Computed values

crystal & space group & functional & remark & calculated energy band gap [eV] & expt. \\
\hline
β-germanium diselenide & P2₁/c & HSE06 & - & 2.44 & band gap = 2.5 eV (crystalline) \\
Zr₃Pt₃Sb₄ & I4̄3d & HSEsol & - & 1.12 & - \\
Cd₅OS₄ & I4̄m2 & DD-RSH-CAM with spin-orbit coupling & - & 2.30 & - \\
Ag2ZrTeO6 & R-3 & HSE06 & - & 3.45 & - \\
AgGaS2 & Pna21 & an optimally tuned hybrid with spin-orbit coupling & - & 2.79 & AgGaS2 (Pna21): band gap = 2.7 eV (nanostructure, 295 K, optical absorption) \\
Ag2HgGeTeS3 & Cm & G0W0 with spin-orbit coupling & - & 0.83 & - \\
brookite (titanium dioxide) & - & r²SCANh & - & 3.60 & band gap = 3.2 eV (brookite, approximate) \\
K₄Zr₅O₁₂ & P3̄m1 & DD-r²SCANH with spin-orbit coupling & - & 5.83 & - \\
Sr₃Ga₃SbSi₂O₁₄ & P321 & r²SCAN & - & 4.39 & - \\
Hg₂Cd₂ZnSe₅ & I4̄m2 & HSE06 & - & 0.75 & - \\
KSmS₂ & R3̄m & HSE06 & 4f levels left out & 3.14 & - \\
potassium molybdate & C2/m & HSE06 & - & 5.87 & - \\
La3Ga5SiO14 & P3 & HSE06 & - & 5.54 & - \\
Sr2La8ZrSi5O26 & P1 & r²SCAN & - & 4.81 & - \\
CdZn₄O₅ & I4̄m2 & HSE06 & - & 1.90 & - \\
ScMgCd₁₄ & P4/mmm & r²SCAN & - & 0.00 & - \\